With HSE06 hybrid DFT, we obtain for La3ScO6 [R3] a computed electronic band gap of 5.50 eV.
With r2SCAN+rVV10, we obtain for NaPt2AlO6 [C2] a formation energy per atom of -1.52 eV per atom.
Calculations on SmTe [Fm-3m, No. 225] with DFT (PBE) yield a mass density of 7.46 g cm⁻³ and a density of states at the Fermi energy of 0.59 per eV per atom. In experiments on it, the density is 6.4391 g/cm³ (NaCl type, powder, 300 K, X-ray diffraction).
Calculations on ZrPdSiTe [P4/nmm, No. 129] with the learned potential PET-MAD, at its own relaxed structure and not DFT's yield a V (MLIP-relaxed) of 19.26 Å^3/atom, a formation energy E_f from a purely MLIP-based relaxation of -0.600 eV per atom and a ΔE_hull from MLFF-only structural relaxation of 331 meV/atom.
Calculations on LuBi2O4Br [P4/mmm, No. 123] with r2SCAN+rVV10 yield a bulk modulus B0 of 82 GPa.
Calculations on briartite (Cu2FeGeS4) with DFT (PBE) yield a V/N of 18.8 Å^3/atom. When it is measured, the volume is 18.63 Å³/atom (diffraction).
With r2SCAN meta-GGA, we obtain for SmIn6Sb [Cmcm, No. 63] a mass density of 7.31 g cm⁻³ and a density of states at the Fermi energy of 0.44 per eV per atom.
Calculations on LiSc2Ag [Fm-3m] with DFT (PBE) yield a mass density of 4.20 g cm⁻³, an E_hull (compound itself excluded from the hull) of 62 meV/atom, a cohesive energy Ec of 3.19 eV per atom and a density of states at the Fermi energy of 0.79 per eV per atom.